Computed values

Task: estimate the HSE06 result for Ag2CdS3SeSi in Cm.
Answer: volume per atom 23 A^3/atom

Task: estimate the r²SCAN result for Mg3Pd in P6_3cm.
Answer: volume per atom 19 A^3/atom
In the lab, it shows a volume of 19.39 Å³/atom (293 K, diffraction).

Task: estimate the r²SCAN result for TiNb31N32 in Pm-3m.
Answer: volume per atom 11 A^3/atom

Task: estimate the r²SCAN result for CsCuSe4 in P2_12_12_1.
Answer: volume per atom 30 A^3/atom

Q: What does r2SCAN+rVV10 give for Bi2MnRhSb in Cmmm?
A: The volume per atom is 24 A^3/atom.

Q: What does r2SCAN+rVV10 give for BIr3Sc in Pm-3m?
A: The volume per atom is 14 A^3/atom.
Experimentally, it has a volume of 12.79 Å³/atom (diffraction).

Q: What does HSE06 give for O4SeTe in Ima2?
A: The volume per atom is 16 A^3/atom.
When O4SeTe (P1) is measured, the volume is 15.14 Å³/atom (diffraction).

Q: What does r²SCAN give for 3R-AgO2Sc?
A: The volume per atom is 14 A^3/atom.

Q: What does r2SCAN+rVV10 give for PdIn2 in Fm-3m?
A: The volume per atom is 21 A^3/atom.

Q: What does HSE06+D3 give for Cu3NbSe2S2 in Cmm2?
A: The volume per atom is 21 A^3/atom.

Q: What does PBEsol give for Co3Ga8Pt2 in Cmmm?
A: The volume per atom is 15 A^3/atom.

Task: estimate the r2SCAN+U result for CaCrO7P2 in P-1.
Answer: volume per atom 12 A^3/atom
When it is measured, the volume is 11.85 Å³/atom (diffraction).